Simulation summary

Crystal, Space group, Case, Method, Atomic volume [Å³ per atom], experimental value
cubic Cs2WTlF6, Fm-3m, -, GGA-PBEsol, 21, -
wurtzite InSb, -, -, LDA, 33, InSb (F-43m): volume 33.85 Å³/atom (diffraction)
trigonal Re2S3Te, P3m1, -, rVV10, 20, -
monoclinic Ga4SbP3As2, Cm, -2% biaxial strain in the (001) plane, GGA-PBEsol, 22, -
hexagonal AuC6, P6/mmm, at 9 GPa, GGA-PBEsol, 10, -
rock-salt NaH, -, -, PET-OMAD-S (machine-learned potential), 14, volume 14.53 Å³/atom (diffraction)
Heusler LuCu2In, Fm-3m, -, PBE+D3(BJ), 17, volume 17.24 Å³/atom (diffraction)
monoclinic NbVNi6, C2/m, -1% uniaxial strain along [001], MACE-MPA-0 (machine-learned potential), 12, -
cubic LiRh2As, Fm-3m, at 3 GPa, optB88-vdW, 13, -
rhombohedral GaS, R-3m, -1.2% biaxial strain in the (0001) plane, r2SCAN+rVV10, 21, unstrained GaS (P63/mmc): volume 21.57 Å³/atom (diffraction)
rhombohedral HfTiC, R3m, +1% biaxial strain in the (10-10) plane, GGA-PBEsol, 15, -
monoclinic Li2SO4, -, -1.5% uniaxial strain along [010], GGA-PBEsol, 12, unstrained Li2SO4 (P21/c): volume 11.70 Å³/atom (diffraction)
super-tetragonal BiFeO3, -, -, rev-vdW-DF2, 13, "BiFeO3 (R3c): volume 12.36 Å³/atom (296 K, diffraction)"
antiperovskite Ca3SnO, Pm-3m, -, r²SCAN, 22, volume 22.59 Å³/atom (diffraction)
rhombohedral Li2Mg2CO, R3m, -, MACE-MPA-0 (machine-learned potential), 11, -
tetragonal Sc2O2S, I4/mmm, -, GGA-PBE, 14, Sc2O2S (P63/mmc): volume 13.43 Å³/atom (diffraction)
NbMo3S6Se2, Pm, -, r2SCAN+D3(BJ), 19, -
B2 CdY, -, -, GGA-PBEsol, 25, volume 25.72 Å³/atom (diffraction)
Nb4CN3, Amm2, P-6m2 order, LDA, 11, -
A15 Ti3Ir, Pm-3n, -, r²SCAN, 16, volume 15.71 Å³/atom (diffraction)
tetragonal W2PtSi5, P4/mmm, -, GGA-PBEsol, 14, -
hexagonal InGaS2, P-6m2, -, PET-OMAD-S+D3(BJ) (machine-learned potential), 22, -
orthorhombic LiTi3O4, Cmmm, -, r²SCAN, 9, -
In2AlAs3, I-4m2, -, PET-OMat-S (machine-learned potential), 27, -
monoclinic HfZrSn2S8, Pm, -1% biaxial strain in the (001) plane, PET-OMAD-S+D3(BJ) (machine-learned potential), 21, -
cubic SnS2, Fd-3m, -0.8% uniaxial strain along [111], GGA-PBEsol, 23, -
Y3ScO6, R3, +0.5% biaxial strain in the (10-10) plane, GGA-PBEsol, 14, -
ZnIn2Se4, C2, -, PET-OMAD-S+D3(BJ) (machine-learned potential), 25, ZnIn2Se4 (I-4): volume 26.60 Å³/atom (diffraction)
orthorhombic CaEuHg, Pnma, -, PBE+U, 34, -
hexagonal TaNbN2, P-6m2, +3.6% biaxial strain in the (10-10) plane, GGA-PBEsol, 11, -
δ′-LiAl3, Pm-3m, -, GGA-PBEsol, 16, -
B3 AlSb, -, -0.8% biaxial strain in the (001) plane, TPSS, 30, unstrained AlSb (F-43m): volume 28.86 Å³/atom (diffraction)